Task: estimate the PET-OMat-S (machine-learned potential) result for L12 LaTl3 in #221.
Answer: polycrystalline longitudinal sound velocity 2.540 km/s, transverse wave speed cT in a polycrystalline solid 1.329 km/s and elastic Debye temperature θD 143.2 K

Q: What does PET-OMat-S (machine-learned potential) give for cubic C4NbZr3 in #221?
A: The polycrystalline longitudinal sound velocity is 8.150 km/s, the transverse wave speed cT in a polycrystalline solid is 4.943 km/s and the elastic Debye temperature θD is 699.1 K.

Task: estimate the SevenNet-0 (machine-learned potential) result for FeSb3 in Im-3.
Answer: polycrystalline longitudinal sound velocity 3.791 km/s, transverse wave speed cT in a polycrystalline solid 1.641 km/s and elastic Debye temperature θD 191.8 K
As measured, FeSb3 (skutterudite, Im-3) has a Debye temperature of 245 K (film, from elastic constants, nuclear inelastic scattering).

Task: estimate the MACE-MPA-0+D3(BJ) (machine-learned potential) result for cubic BiGaO3 in #221.
Answer: polycrystalline longitudinal sound velocity 5.728 km/s, transverse wave speed cT in a polycrystalline solid 3.020 km/s and elastic Debye temperature θD 443.3 K

Q: What does PET-OMat-S (machine-learned potential) give for cubic Ag5Zr in #216?
A: The polycrystalline longitudinal sound velocity is 3.990 km/s, the transverse wave speed cT in a polycrystalline solid is 2.061 km/s and the elastic Debye temperature θD is 258.2 K.

Task: estimate the PET-OMat-S (machine-learned potential) result for rock salt nickel monohydride.
Answer: polycrystalline longitudinal sound velocity 6.086 km/s, transverse wave speed cT in a polycrystalline solid 2.761 km/s and elastic Debye temperature θD 499.2 K
In experiments on it, the Debye temperature is 366 K.

Task: estimate the MACE-MPA-0 (machine-learned potential) result for rock salt protactinium mononitride.
Answer: polycrystalline longitudinal sound velocity 4.940 km/s, transverse wave speed cT in a polycrystalline solid 2.487 km/s and elastic Debye temperature θD 335.0 K

Task: estimate the PET-OMat-S (machine-learned potential) result for cubic Ni3Y in #221.
Answer: polycrystalline longitudinal sound velocity 4.969 km/s, transverse wave speed cT in a polycrystalline solid 2.662 km/s and elastic Debye temperature θD 365.3 K

Task: estimate the LDA result for cubic CdNa2Si in #216.
Answer: polycrystalline longitudinal sound velocity 4.264 km/s, transverse wave speed cT in a polycrystalline solid 2.369 km/s and elastic Debye temperature θD 294.0 K

Q: What does PBEsol give for cubic O4TeZn in #216?
A: The polycrystalline longitudinal sound velocity is 5.219 km/s, the transverse wave speed cT in a polycrystalline solid is 1.623 km/s and the elastic Debye temperature θD is 185.1 K.

Task: estimate the PBEsol result for cubic germanium(II) sulfide in #225.
Answer: polycrystalline longitudinal sound velocity 5.635 km/s, transverse wave speed cT in a polycrystalline solid 3.438 km/s and elastic Debye temperature θD 424.1 K

Q: What does rigid-ion Morse (force field) give for cubic Ca2O6SnTi in #225 (remark: doubtful: the cell is unstable against strain in DFT)?
A: The polycrystalline longitudinal sound velocity is 7.941 km/s, the transverse wave speed cT in a polycrystalline solid is 4.519 km/s and the elastic Debye temperature θD is 650.8 K.

Task: estimate the PET-OMAD-S (machine-learned potential) result for galena (PbS) in Fm-3m.
Answer: polycrystalline longitudinal sound velocity 3.349 km/s, transverse wave speed cT in a polycrystalline solid 1.805 km/s and elastic Debye temperature θD 203.2 K
In experiments on it, the longitudinal speed of sound is 3.77 km/s (galena), the transverse speed of sound is 1910 m/s (NaCl type) and the Debye temperature is 227 K (cubic, single crystal).

Q: What does MACE-MPA-0 (machine-learned potential) give for cubic ordered Mg0.5Zn0.5Sc2O4 in #216?
A: The polycrystalline longitudinal sound velocity is 7.938 km/s, the transverse wave speed cT in a polycrystalline solid is 4.272 km/s and the elastic Debye temperature θD is 616.0 K.

Task: estimate the PET-MAD-S 1.6 (machine-learned potential) result for cubic Cu3In in #221 (fixed Cu3Ge cell).
Answer: polycrystalline longitudinal sound velocity 5.284 km/s, transverse wave speed cT in a polycrystalline solid 2.671 km/s and elastic Debye temperature θD 385.3 K

Task: estimate the MACE-MPA-0 (machine-learned potential) result for cubic Co4NbW in #216.
Answer: polycrystalline longitudinal sound velocity 5.548 km/s, transverse wave speed cT in a polycrystalline solid 2.733 km/s and elastic Debye temperature θD 395.1 K

Q: What does MACE-MPA-0 (machine-learned potential) give for cubic LiPt in #221?
A: The polycrystalline longitudinal sound velocity is 3.609 km/s, the transverse wave speed cT in a polycrystalline solid is 1.929 km/s and the elastic Debye temperature θD is 273.9 K.

Q: What does PBEsol give for Al4PAs2Sb in Cm?
A: The polycrystalline longitudinal sound velocity is 5.755 km/s, the transverse wave speed cT in a polycrystalline solid is 3.227 km/s and the elastic Debye temperature θD is 372.5 K.

Task: estimate the PBEsol result for orthorhombic AlAs2Ga2P in #44.
Answer: polycrystalline longitudinal sound velocity 5.527 km/s, transverse wave speed cT in a polycrystalline solid 3.176 km/s and elastic Debye temperature θD 375.4 K

Q: What does PET-OMat-S+D3(BJ) (machine-learned potential) give for cubic HLuO2 in #205 (fixed HInO2 cell)?
A: The polycrystalline longitudinal sound velocity is 5.496 km/s, the transverse wave speed cT in a polycrystalline solid is 2.701 km/s and the elastic Debye temperature θD is 424.4 K.

Task: estimate the PET-OMat-S (machine-learned potential) result for L12 Fe3Ni in #221.
Answer: polycrystalline longitudinal sound velocity 4.680 km/s, transverse wave speed cT in a polycrystalline solid 2.742 km/s and elastic Debye temperature θD 414.1 K

Q: What does PET-MAD-S 1.6 (machine-learned potential) give for cuprite dicopper oxide?
A: The polycrystalline longitudinal sound velocity is 4.749 km/s, the transverse wave speed cT in a polycrystalline solid is 1.226 km/s and the elastic Debye temperature θD is 178.5 K.
Measurements on Cu2O (Pn-3m) find a longitudinal speed of sound of 4.5 km/s (single crystal) and a Debye temperature of 187.8 K (cubic, single crystal, 293 K, from elastic constants, from Hill average of single-crystal elastic constants, ultrasonic pulse).

Task: estimate the r2SCAN+SOC result for rock salt tin monotelluride in #225.
Answer: polycrystalline longitudinal sound velocity 3.637 km/s, transverse wave speed cT in a polycrystalline solid 2.173 km/s and elastic Debye temperature θD 224.9 K
Experiment gives it a longitudinal speed of sound of 3005 m/s, a transverse speed of sound of 1838 m/s and a Debye temperature of 150 K (rock salt, 300 K).

Q: What does PET-MAD-S 1.6+D3(BJ) (machine-learned potential) give for cubic cesium trichlorostannate in #221?
A: The polycrystalline longitudinal sound velocity is 3.357 km/s, the transverse wave speed cT in a polycrystalline solid is 1.726 km/s and the elastic Debye temperature θD is 177.8 K.

Task: estimate the SevenNet-0 (machine-learned potential) result for cubic Ga3N4Ti in #221.
Answer: polycrystalline longitudinal sound velocity 7.404 km/s, transverse wave speed cT in a polycrystalline solid 4.074 km/s and elastic Debye temperature θD 631.8 K

Task: estimate the SevenNet-0 (machine-learned potential) result for zinc gallium oxide spinel.
Answer: polycrystalline longitudinal sound velocity 6.506 km/s, transverse wave speed cT in a polycrystalline solid 3.282 km/s and elastic Debye temperature θD 495.5 K

Q: What does MACE-MPA-0 (machine-learned potential) give for cubic arsenic monoselenide (AsSe) in #225 (fixed AsTe cell)?
A: The polycrystalline longitudinal sound velocity is 3.468 km/s, the transverse wave speed cT in a polycrystalline solid is 2.113 km/s and the elastic Debye temperature θD is 235.0 K.

Q: What does MACE-MPA-0 (machine-learned potential) give for NiCu2 in Fm-3m?
A: The polycrystalline longitudinal sound velocity is 3.821 km/s, the transverse wave speed cT in a polycrystalline solid is 0.946 km/s and the elastic Debye temperature θD is 133.2 K.

Task: estimate the MACE-MPA-0 (machine-learned potential) result for B2 AgLu.
Answer: polycrystalline longitudinal sound velocity 3.493 km/s, transverse wave speed cT in a polycrystalline solid 1.915 km/s and elastic Debye temperature θD 224.4 K

Task: estimate the MACE-MPA-0 (machine-learned potential) result for NiBe in Pm-3m.
Answer: polycrystalline longitudinal sound velocity 6.763 km/s, transverse wave speed cT in a polycrystalline solid 3.762 km/s and elastic Debye temperature θD 600.1 K

Q: What does EAM (force field) give for β-nickel monoaluminide?
A: The polycrystalline longitudinal sound velocity is 4.971 km/s, the transverse wave speed cT in a polycrystalline solid is 2.133 km/s and the elastic Debye temperature θD is 302.7 K.

Q: What does PET-OMat-S (machine-learned potential) give for δ-vanadium(III) nitride?
A: The polycrystalline longitudinal sound velocity is 8.843 km/s, the transverse wave speed cT in a polycrystalline solid is 4.909 km/s and the elastic Debye temperature θD is 789.1 K.
When it is measured, the Debye temperature is 420 K (B1, calorimetric, computed per mole of metal atoms only, low-temperature specific heat).